Relaxed structures from a DFT study of W on Y's site in YOF (R-3m)

They can include metastable forms and reference structures, such as a clean host or a free molecule. Learned potentials proposed many of the starting structures, and made any amorphous part.

A periodic cell (F22O22WY21, atomic moments summing to 1 μB), relaxed in r2SCAN with forces of up to 0.11 eV/Å left:
66
Lattice="7.5924 -6.5752 0 -7.5924 -2.1917 6.2998 -1.8981 -7.6711 -6.2998" pbc="T T T"
F 0.016 -8.802 -5.623
Y -1.899 -9.858 -4.586
Y 1.897 -9.867 -4.563
Y 3.817 -13.154 -4.54
O -1.904 -7.695 -4.095
O 1.926 -14.213 -3.973
O 3.786 -11.021 -3.972
O -0.048 -10.949 -3.964
O 1.887 -7.65 -4.003
O -0.016 -13.151 -2.276
O 1.929 -9.879 -2.34
O 5.69 -9.816 -2.302
O -1.897 -9.533 -2.275
O -3.762 -6.728 -2.16
O -0.035 -6.738 -2.182
W -1.899 -7.475 -1.931
Y 3.821 -10.98 -1.737
Y -3.806 -10.907 -1.729
Y 0.004 -10.904 -1.721
Y -5.731 -7.707 -1.694
Y 1.934 -7.713 -1.711
Y 5.697 -7.644 -1.742
Y -0.017 -4.399 -1.724
F -1.918 -11.932 -0.79
F -5.669 -12.021 -0.701
F 1.912 -12.016 -0.718
F -7.602 -8.79 -0.655
F 3.778 -8.81 -0.686
F 1.869 -5.475 -0.723
F -1.892 -5.445 -0.744
F -0.003 -2.209 -0.688
F -4.04 -8.928 -0.573
F 0.252 -8.924 -0.568
F -1.891 -7.643 0.409
F -1.874 -14.166 0.655
F -0.031 -11.09 0.718
F 5.668 -7.689 0.664
F -5.756 -7.611 0.706
F 1.972 -7.6 0.721
F -3.764 -4.391 0.703
F -0.004 -4.394 0.683
F 3.752 -4.365 0.684
F -3.776 -11.057 0.754
Y -3.803 -8.771 1.71
Y -0.006 -8.761 1.697
Y 3.791 -8.756 1.734
Y -5.698 -5.491 1.741
Y -1.896 -5.48 1.726
Y -1.899 -12.071 1.766
Y -7.614 -8.764 1.76
Y 1.902 -5.474 1.758
O 1.874 -9.866 2.255
O -1.895 -9.821 2.259
O -3.771 -6.598 2.273
O -0.022 -6.587 2.273
O -1.861 -3.272 2.324
O -7.582 -6.618 2.366
O -3.782 -8.768 4.027
O -0.004 -8.756 4.016
O -5.686 -5.476 4.003
O -1.906 -5.473 4.001
O -3.838 -2.204 3.96
Y -5.707 -3.291 4.549
Y -3.794 -6.571 4.563
Y -0.014 -6.56 4.557
F -1.896 -7.646 5.659
